formula	symmetry	case	method	remark	result	experimental value
LaYGa2O6	I-42m	-	DFT-PBEsol	-	average volume per atom 11.2 Å³/atom	-
Li2GaScO4	C2/m	-	PET-OMat-S (machine-learned potential)	-	Voigt–Reuss–Hill shear modulus 54.74 GPa; Young's modulus E in the Hill approximation 140.0 GPa; isotropic Poisson ratio (VRH) 0.279; longitudinal sound velocity vl (polycrystalline) 6.627 km s⁻¹; transverse acoustic velocity vT in polycrystalline form 3.669 km s⁻¹; elastic Debye temperature θD 568.1 K	-
MnFePtNi9	Amm2	-	DFT-PBEsol	-	lattice parameter along the a axis 3.524 Å; cell length b 5.007 Å; c 15.04 Å; crystal density 10.44 g cm⁻³; mean NN distance 2.456 Å	-
Al4Sb3Bi	P-4m2	on the lattice of Ga4Sb3Bi	PBE0	-	calculated Eg (direct) 2.157 eV	-
β-GaS	-	+1.5% uniaxial strain along [1-100]	PBE+D3(BJ)	-	calculated band gap 1.47 eV	unstrained GaS (beta polytype, hexagonal, P63/mmc): band gap 2.59 eV (77 K)
ScGaAs2	P3m1	-	PET-OMAD-S+D3(BJ) (machine-learned potential)	without LO-TO splitting	highest Γ-point phonon frequency 308 1/cm	-
Zn4VGaO7	C2/c	-	DFT-r2SCAN	-	magnetization M 0.15 μB/atom	-
Zn2SiGeN4	Pc	-	MACE-MPA-0 (machine-learned potential)	-	Voigt–Reuss–Hill shear modulus 101.1 GPa; Young's modulus E in the Hill approximation 255.5 GPa; isotropic Poisson ratio (VRH) 0.264; longitudinal sound velocity vl (polycrystalline) 7.700 km s⁻¹; transverse acoustic velocity vT in polycrystalline form 4.362 km s⁻¹; elastic Debye temperature θD 644.8 K	-
InGaAs2	Aem2	-	PBE0	-	calculated Eg (direct) 1.461 eV	Ga0.5In0.5As (alloy, F-43m): band gap 0.72 eV (polycrystal, 300 K, direct, n = 5e16 to 2.5e18 cm-3, photoconductivity)
Pb4S3Se	Cmmm	-3% biaxial strain in the (001) plane	DFT (LDA)	-	strain energy 16.94 meV per atom; avg. in-plane stress (+ = tension) -3.872 GPa	-
Sb2Te3	-	2D sheet, -3% biaxial strain in its plane	DFT-PBE	-	VBM depth below vacuum 4.79 eV	-
Co2Ni2CuPd	P3m1	+2% uniaxial strain along [0001]	DFT-PBE	-	lattice parameter along the a axis 2.566 Å; c 25.47 Å; crystal density 9.262 g cm⁻³; mean NN distance 2.503 Å; minimum distance from Cu to its nearest neighbors 2.566 Å; d_max from Cu to its first coordination shell 2.598 Å	-
Sc6NiTe2	P-62m	-1.6% uniaxial strain along [11-20]	DFT (LDA)	-	average volume per atom 20.1 Å³/atom	-
half-Heusler IrMnSb	F-43m	+2.4% uniaxial strain along [001]	DFT-PBE	-	N(E) within ~0.2 eV of EF 0.435 states/eV per atom; mean Fermi speed 4.254 10⁵ m/s; spin polarization around the Fermi energy 66.36 %; max. atomic spin moment ms 3.157 μ_B	-
WMo	Cmmm	+2% biaxial strain in the (100) plane, other dimensions held	DFT-PBE	-	lowest ω_opt(Γ) (< 0 if imaginary) 125.5 1/cm	-
Ti4Si3Ge	P2/m	+2.4% biaxial strain in the (001) plane, other dimensions held	optB88-vdW	-	N(E) within ~0.2 eV of EF 0.545 states/eV per atom	-
21R-SiC	-	+6.75% shear strain between [11-20] and [1-100]	DFT-PBEsol	-	effective mass of electrons 0.41 m0	unstrained SiC (alpha, wurtzite, P63mc): electron mass 0.6 m_e (300 K)
Cd2SeTe	R3m	-1% biaxial strain in the (0001) plane	DFT-PBE	-	average volume per atom 32.5 Å³/atom	-
Sr2ScTaO6	C2/c	+1% biaxial strain in the (001) plane	MACE-MPA-0 (machine-learned potential)	without LO-TO splitting	highest Γ-point phonon frequency 780 1/cm	-
YFe3GaBi	P-6m2	+3% uniaxial strain along [1-100]	DFT-PBEsol	-	magnetization M 0.00 μB/atom	-
SnSi2C3	Imm2	-	DFT-PBEsol	doubtful	directionally averaged hole effective mass (harmonic mean) 0.524 m0	-
Si2CN4	Aea2	+1.2% biaxial strain in the (001) plane	MACE-MPA-0 (machine-learned potential)	-	average volume per atom 13.9 Å³/atom	-
CoFe	C2/m	-	PET-OMat-S (machine-learned potential)	-	average volume per atom 11.4 Å³/atom	CoFe (Pm-3m): volume 11.66 Å³/atom (diffraction)
NbMnSi	P-62m	-	DFT-r2SCAN	-	N(E) within ~0.2 eV of EF 0.603 states/eV per atom; spin polarization around the Fermi energy 10.33 %; max. atomic spin moment ms 3.080 μ_B	-
AlB2	P6/mmm	-3% biaxial strain in the (0001) plane	MACE-MPA-0 (machine-learned potential)	without LO-TO splitting	highest Γ-point phonon frequency 784 1/cm	unstrained AlB2 (hexagonal AlB2-type, P6/mmm): highest zone-centre phonon 980 cm⁻¹ (Raman scattering)
CdNi3O4	Pm-3m	+1% uniaxial strain along [111], other dimensions held	DFT-PBEsol	doubtful	N(E) within ~0.2 eV of EF 0.847 states/eV per atom; spin polarization around the Fermi energy -12.68 %; max. atomic spin moment ms 0.405 μ_B; strain energy 0.613 meV per atom	-
Cd2SeSO8	Amm2	-	PBE+U	-	calculated Eg (direct) 2.577 eV	-
C54 TiSi2	Fddd	+3% uniaxial strain along [001]	vdW-DF-C09	-	N(E) within ~0.2 eV of EF 0.394 states/eV per atom	-
Ti2TaNbN4	P2/m	at 8 GPa	MS2	-	N(E) within ~0.2 eV of EF 0.414 states/eV per atom	-
YScN2	C2/m	-0.8% uniaxial strain along [100]	SevenNet-0 (machine-learned potential)	-	average volume per atom 13.2 Å³/atom	-
PTeAsSe2	-	2D sheet, +3% uniaxial strain in its plane, at right angles to a shortest lattice vector	revPBE+D3(BJ)	-	vacuum work function 4.53 eV	-
SrFI	P63/mmc	-	DFT-PBE	-	directionally averaged hole effective mass (harmonic mean) 0.746 m0	-